## Mg6ZnCdO8 (space group Cm)
MACE-MPA-0 (machine-learned potential) results
cell volume per atom: 12.7 Å3/atom

## GeSb2S2Te2 (space group R3m)
DFT-LDA results
cell volume per atom: 25.0 Å3/atom

## ilmenite-type lithium metaniobate (space group R-3)
GGA-PBEsol results
cell volume per atom: 11.0 Å3/atom
expt.: volume = 11.26 Å³/atom (diffraction)

## Sr2CuO4 (space group I4/mmm)
DFT-LDA results
cell volume per atom: 12.3 Å3/atom

## YSc4AlIn2N8 (space group Pm)
SevenNet-l3i5 (machine-learned potential) results
cell volume per atom: 12.0 Å3/atom

## Sr3NbO4 (space group Pm-3m)
SevenNet-l3i5 (machine-learned potential) results
cell volume per atom: 15.7 Å3/atom

## Al5As2PSb2 (space group C2)
MACE-MPA-0 (machine-learned potential) results
cell volume per atom: 25.0 Å3/atom

## WSSe (space group R3m)
PBE+D3(BJ) results
cell volume per atom: 18.5 Å3/atom

## corundum-type diindium trioxide (space group R-3c)
GGA-PBEsol results
cell volume per atom: 12.8 Å3/atom
expt.: volume = 12.61 Å³/atom (diffraction)

## NbIrSi (space group Pnma)
PET-OMAD-S (machine-learned potential) results
cell volume per atom: 14.6 Å3/atom
expt.: volume = 14.76 Å³/atom (diffraction)

## PtNi6 (space group C2/m)
MEAM (force field) results
cell volume per atom: 11.6 Å3/atom

## In3AlGa2S3Se3 (space group Cm)
PBE+D3(BJ) results
cell volume per atom: 25.2 Å3/atom

## Nb2CN (space group P3m1)
PET-OMat-S (machine-learned potential) results
cell volume per atom: 14.0 Å3/atom

## L12 LaPd3 (space group Pm-3m)
GGA-PBEsol results
cell volume per atom: 17.9 Å3/atom
expt.: volume = 18.98 Å³/atom (diffraction)

## Hf2V2CN3 (space group C2/m)
PET-MAD-S 1.6 (machine-learned potential) results
cell volume per atom: 10.4 Å3/atom

## La4AgHgCu2Sb8 (space group I-42m)
GGA-PBEsol results
cell volume per atom: 25.4 Å3/atom

## Zn3InAl6 (space group P1)
MACE-MPA-0 (machine-learned potential) results
cell volume per atom: 17.4 Å3/atom

## rutile vanadium(IV) oxide
GGA-PBE results
cell volume per atom: 10.0 Å3/atom
expt.: volume = 9.77 Å³/atom (diffraction)

## rhombohedral zinc thioindate
MACE-MPA-0+D3(BJ) (machine-learned potential) results
cell volume per atom: 22.7 Å3/atom
expt.: volume = 22.65 Å³/atom (diffraction)

## LaYAl4 (space group I-4m2)
PET-OMAD-S (machine-learned potential) results
cell volume per atom: 20.7 Å3/atom

## TiGeO4 (space group Cmmm)
rigid-ion Morse (force field) results
cell volume per atom: 9.9 Å3/atom

## CoAl (cobalt monoaluminide) (space group R-3m)
PW91 results
cell volume per atom: 11.6 Å3/atom

## NiCu (space group P-6m2)
GGA-PBEsol results
cell volume per atom: 10.8 Å3/atom

## InGa3SbP3 (space group R3m)
MACE-MPA-0 (machine-learned potential) results
cell volume per atom: 24.4 Å3/atom

## HgZnTe2 (space group R3m)
MACE-MPA-0 (machine-learned potential) results
cell volume per atom: 33.3 Å3/atom

## NiAl3 (nickel trialuminide) (space group C2/m)
GGA-PBEsol results
cell volume per atom: 13.9 Å3/atom

## HfTi3O8 (space group I-42m)
optB88-vdW results
cell volume per atom: 10.4 Å3/atom

## SnGeSe4 (space group C2/m)
MACE-MPA-0+D3(BJ) (machine-learned potential) results
cell volume per atom: 23.5 Å3/atom

## Cu7AgCd4 (space group Amm2)
GGA-PBE results
cell volume per atom: 15.6 Å3/atom

## SnGeSi2O8 (space group P1)
SevenNet-0 (machine-learned potential) results
cell volume per atom: 17.7 Å3/atom

## CsK3F4 (space group Pm-3m)
GGA-PBEsol results
cell volume per atom: 21.2 Å3/atom

## CrReO4 (space group P-43m)
MS2 results
cell volume per atom: 13.8 Å3/atom
expt.: CrReO4 (C2/m): volume = 10.23 Å³/atom (diffraction)